DFT results

| compound | symmetry | case | theory | remark | highest zone-center phonon frequency [cm⁻¹] | measured |
|---|---|---|---|---|---|---|
| caesium auride | #221 | same cell size and shape as RbAu | PBE | without LO-TO splitting | 63 | - |
| barium monosilicide | #63 | pressure: 1 GPa | SevenNet-l3i5 (machine-learned potential) | without LO-TO splitting | 266 | - |
| Ruddlesden-Popper dibarium stannate | - | -3.6% (001) biaxial strain | CHGNet 0.3.0+D3(BJ) (machine-learned potential) | without LO-TO splitting | 655 | - |
| MgCdSSe | #25 | -3% (001) biaxial strain | PBEsol | without LO-TO splitting | 335 | - |
| Sn2HfTiO6 | Pmm2 | - | PBE | without LO-TO splitting | 760 | - |
| AlGaPAs | #26 | - | PBEsol | without LO-TO splitting | 430 | - |
| rutile tin(IV) oxide | - | - | LDA | without LO-TO splitting | 746 | highest zone-centre phonon = 781 cm⁻¹ (Raman) |
| CuPt-ordered Ga$_{2}$PAs | #160 | +2% (0001) biaxial strain | GFN1-xTB (tight binding) | without LO-TO splitting | 301 | - |
| Cs2NaF3 | P-3m1 | - | PET-MAD-S 1.6 (machine-learned potential) | without LO-TO splitting | 288 | - |
| PbSn$_{2}$SSe$_{2}$ | #164 | -2.4% (11-20) biaxial strain | PET-OMat-S (machine-learned potential) | without LO-TO splitting | 196 | - |
| LiCuF2 | P4/mmm | - | PBEsol | doubtful: it relaxed to a cell whose proportions differ from the given one's by over 8%; without LO-TO splitting | 318 | - |
| HfPtSi | #216 | - | optB88-vdW | without LO-TO splitting | 251 | - |
| LaLuAl$_{2}$O$_{6}$ | #155 | - | SevenNet-l3i5 (machine-learned potential) | without LO-TO splitting | 725 | - |
| ZnGeCS | Pmm2 | - | PBE | without LO-TO splitting | 662 | - |
| MoAlB3 | Cm | - | SevenNet-0 (machine-learned potential) | without LO-TO splitting | 685 | - |
| MoOS | P4/nmm | - | PET-OMat-S (machine-learned potential) | without LO-TO splitting | 647 | - |
| wurtzite InAs | P63mc | -3% biaxial strain in the (0001) plane | LDA | without LO-TO splitting | 230 | InAs (P63mc): highest zone-centre phonon = 217.2 cm⁻¹ (nanostructure, 78 K, Raman scattering) |
| Fe$_{5}$Pt$_{3}$Ni$_{4}$ | #6 | - | EAM (force field) | without LO-TO splitting | 279 | - |
| Cd$_{2}$PI | #160 | biaxially strained by -1.5% in the (0001) plane, cell otherwise fixed | LDA | without LO-TO splitting | 317 | - |
| GeHf$_{2}$O$_{6}$ | #5 | - | MACE-MPA-0+D3(BJ) (machine-learned potential) | without LO-TO splitting | 859 | - |
| B$_{2}$NP | #160 | +2% (0001) biaxial strain | PET-MAD-S 1.6 (machine-learned potential) | without LO-TO splitting | 1006 | - |
| ZnSiO3 | Imm2 | - | MACE-MPA-0 (machine-learned potential) | without LO-TO splitting | 836 | - |
| Ga2AlAs3 | P3m1 | +2% uniaxial strain along [11-20], other dimensions held | GFN1-xTB (tight binding) | without LO-TO splitting | 321 | - |
| ZrSiC$_{2}$ | #156 | biaxially strained by +2% in the (0001) plane, cell otherwise fixed | MACE-MPA-0 (machine-learned potential) | without LO-TO splitting | 664 | - |